At the DFT-PBEsol level, full-Heusler LiPd2Ge shows a unit-cell parameter a of 5.986 Å. Measurements on it find a = 6.01 Å (Heusler (L2_1A type), X-ray diffraction).
At the HSE06+D3 level, Sc5Ga3 (space group P63/mcm) shows a unit-cell parameter a of 7.955 Å and a unit-cell edge length c of 5.826 Å. Experiment gives it a = 8.067, c = 6.036 Å (Si3Mn5 type).
At the vdW-DF3-opt2 level, CoS2 (space group Pa-3) shows a unit-cell parameter a of 5.466 Å. When it is measured, a = 5.535 Å (pyrite).
At the DFT-PBEsol level, Ruddlesden-Popper Ba3Zr2S7 (space group P42/mnm) shows a unit-cell parameter a of 7.055 Å and a unit-cell edge length c of 25.040 Å. Measurements on it find a = 7.079, c = 25.437 Å (n=2 Ruddlesden-Popper, with octahedral rotation, single crystal, single-crystal X-ray diffraction).
According to revPBE, BaPd(IO3)4 (space group P1) (remark: it relaxed far from the starting structure) has a unit-cell parameter a of 6.348 Å, a b-axis lattice constant of 7.833 Å, a unit-cell edge length c of 8.466 Å, an interaxial angle alpha of 106.01 degrees, a β of 95.60 degrees and a lattice angle γ of 112.75 degrees.
According to r2SCAN0, hexagonal Na3Sb (space group P63/mmc) has a unit-cell parameter a of 5.309 Å and a unit-cell edge length c of 9.447 Å. When it is measured, a = 5.36, c = 9.5 Å (α, hexagonal).
According to DFT (r2SCAN), InBr (space group Cmcm) has a unit-cell parameter a of 4.572 Å, a b-axis lattice constant of 12.427 Å and a unit-cell edge length c of 4.578 Å. As measured, it has a = 4.46, b = 12.39, c = 4.73 Å (diffraction, on the paper's own axes).
According to DFT (r2SCAN), Nd2Ti2O7 (space group P21) has a unit-cell parameter a of 7.671 Å, a b-axis lattice constant of 5.488 Å, a unit-cell edge length c of 13.108 Å and a β of 98.49 degrees. As measured, Nd2Ti2O7 (P21) has a = 7.67, b = 5.46, c = 12.99 Å (on the paper's own axes).
According to revPBE+D3, NaYbS2 (space group R-3m) has a unit-cell parameter a of 3.889 Å and a unit-cell edge length c of 19.277 Å. When it is measured, a = 3.895, c = 19.831 Å (rhombohedral alpha-NaFeO2 delafossite, hexagonal setting, X-ray diffraction).
At the optB86b-vdW level, dwornikite (NiSO4·H2O) shows a unit-cell parameter a of 6.759 Å, a b-axis lattice constant of 7.664 Å, a unit-cell edge length c of 7.390 Å and a β of 117.21 degrees. Experiment gives it a = 6.829, b = 7.605, c = 7.463 Å (monoclinic kieserite type (alpha), single crystal, 293 K, C2/c setting, single-crystal XRD, on the paper's own axes).
At the BLYP level, rock-salt RbH (space group Fm-3m) shows a unit-cell parameter a of 6.140 Å. As measured, RbH (Fm-3m) has a = 6.04 Å (NaCl type (B1)).
At the DFT (LDA) level, layered LiVO2 shows a unit-cell parameter a of 2.730 Å and a unit-cell edge length c of 14.653 Å. In experiments on it, a = 2.84, c = 14.7 Å (α-NaFeO2 type).
According to r2SCAN0, bowieite (Rh2S3) has a unit-cell parameter a of 8.448 Å, a b-axis lattice constant of 5.959 Å and a unit-cell edge length c of 6.131 Å. Measurements on Rh2S3 (Pbcn) find a = 8.462, b = 5.985, c = 6.138 Å (diffraction, on the paper's own axes).
At the rev-vdW-DF2 level, Ag3VO4 (space group C2/c) shows a unit-cell parameter a of 10.072 Å, a b-axis lattice constant of 5.047 Å, a unit-cell edge length c of 10.133 Å and a β of 115.45 degrees. Experimentally, Ag3VO4 (C2/c) has a = 10.188, b = 4.975, c = 10.201 Å (single crystal, 153 K, single-crystal X-ray diffraction, on the paper's own axes).
According to B3LYP, Ga2Sn2S5 (space group Pna21) has a unit-cell parameter a of 13.030 Å, a b-axis lattice constant of 6.581 Å and a unit-cell edge length c of 11.226 Å. In experiments on it, a = 12.41, b = 6.22, c = 10.88 Å (diffraction, on the paper's own axes).
According to DFT (r2SCAN), CsAg5Te3 (space group P42/mnm) has a unit-cell parameter a of 14.792 Å and a unit-cell edge length c of 4.601 Å. Experiment gives it a = 14.67, c = 4.6 Å.